{"compound": "GeSe2Sn", "space_group": "R-3m, rhombohedral", "system": "+1.2% uniaxial deformation along [11-20]", "method": "GGA-PBEsol", "theoretical band gap [eV]": 0.00}
{"compound": "Bi2BrICl4", "system": "sheet", "method": "GGA-PBE", "theoretical band gap [eV]": 3.05}
{"compound": "wurtzite cadmium(II) telluride", "space_group": "P6_3mc, hexagonal", "method": "PBE+D3", "theoretical band gap [eV]": 0.82, "lab value": "CdTe (P63mc): band gap = 1.47 eV (film, UV-Vis absorption)"}
{"compound": "LaScSi2O7", "space_group": "C2", "system": "+0.8% biaxial strain in the (010) plane", "method": "GGA-PBEsol", "theoretical band gap [eV]": 4.54}
{"compound": "GeZnTe2", "space_group": "I4/mcm", "method": "GGA-PBEsol", "theoretical band gap [eV]": 0.00}
{"compound": "alpha-tungstic oxide", "space_group": "P4/nmm, tetragonal", "system": "+2% uniaxial deformation along [110]", "method": "HSE06@PBE", "theoretical band gap [eV]": 2.17, "lab value": "unstrained WO3 (P21/c): band gap = 2.76 eV"}
{"compound": "IPW", "space_group": "P-6m2, hexagonal", "system": "1 GPa", "method": "PBE+D3(BJ)", "theoretical band gap [eV]": 0.00}
{"compound": "HfZrO4 (hafnium zirconate)", "space_group": "P-4m2, tetragonal", "system": "+2% uniaxial deformation along [110]", "method": "HSE06@PBE", "theoretical band gap [eV]": 6.11}
{"compound": "GeO6SnZn2", "space_group": "R3, rhombohedral", "method": "HSE06@PBE", "theoretical band gap [eV]": 3.25}
{"compound": "spinel Sn3N4", "space_group": "Fd-3m", "system": "at 3 GPa", "method": "HSE06@PBE", "theoretical band gap [eV]": 1.70, "lab value": "Sn3N4 (γ, spinel, Fd-3m) at ambient pressure: band gap = 1.6 eV (direct, approximate)"}
{"compound": "cubic SrZrO3", "space_group": "Pm-3m", "method": "LDA", "theoretical band gap [eV]": 3.23}
{"compound": "CoSi2 (cobalt disilicide)", "space_group": "P6/mmm, hexagonal", "method": "GGA-PBEsol", "theoretical band gap [eV]": 0.00}
{"compound": "Mo2NbW", "space_group": "Pm, monoclinic", "system": "biaxial ε∥ = +3%, (001) plane", "method": "LDA", "theoretical band gap [eV]": 0.00}
{"compound": "As3Ga2In3P2", "space_group": "R3m, rhombohedral", "system": "biaxial ε∥ = +0.5%, (0001) plane", "method": "GGA-PBEsol", "theoretical band gap [eV]": 0.00}
{"compound": "Cd8SSeTe6", "space_group": "Pmm2, orthorhombic", "system": "biaxial ε∥ = +1%, (100) plane", "method": "HSE06@PBE", "theoretical band gap [eV]": 1.05}
{"compound": "NaFeO2 (sodium ferrite)", "space_group": "C2/m, monoclinic", "system": "biaxial ε∥ = +0.5%, (100) plane", "method": "SCAN", "theoretical band gap [eV]": 0.97}
{"compound": "S3SeSn2", "space_group": "P3m1, trigonal", "system": "biaxial ε∥ = -3%, (11-20) plane", "method": "PBE0@PBE", "theoretical band gap [eV]": 1.53}
{"compound": "As3Ga5P2", "space_group": "Cm, monoclinic", "system": "+4.5% uniaxial deformation along [100]", "method": "HSE06@PBE", "theoretical band gap [eV]": 1.34, "lab value": "unstrained GaAs0.6P0.4 (alloy, F-43m): band gap = 1.91 eV (300 K)"}
{"compound": "BrCsGeI2", "space_group": "C2, monoclinic", "method": "SCAN", "theoretical band gap [eV]": 1.61}
{"compound": "CdSbSe3", "space_group": "C2/m", "system": "on the lattice of CdSbTe3", "method": "PBE+D3(BJ)", "theoretical band gap [eV]": 0.28}
{"compound": "Mg3Se2SnTe2", "space_group": "Pmmm, orthorhombic", "system": "+2.25% uniaxial deformation along [001]", "method": "r²SCAN", "theoretical band gap [eV]": 0.00}
{"compound": "In2SnTe4", "space_group": "I-4m2, tetragonal", "method": "HSEsol", "theoretical band gap [eV]": 0.00}
{"compound": "C2PTa", "space_group": "P6_3mc, hexagonal", "method": "GGA-PBE", "theoretical band gap [eV]": 0.00}
{"compound": "layered LiNiO2", "space_group": "R-3m", "system": "+3.6% biaxial strain in the (0001) plane", "method": "WC", "theoretical band gap [eV]": 0.00, "lab value": "unstrained LiNiO2 (R-3m): band gap = 0.4 eV (powder)"}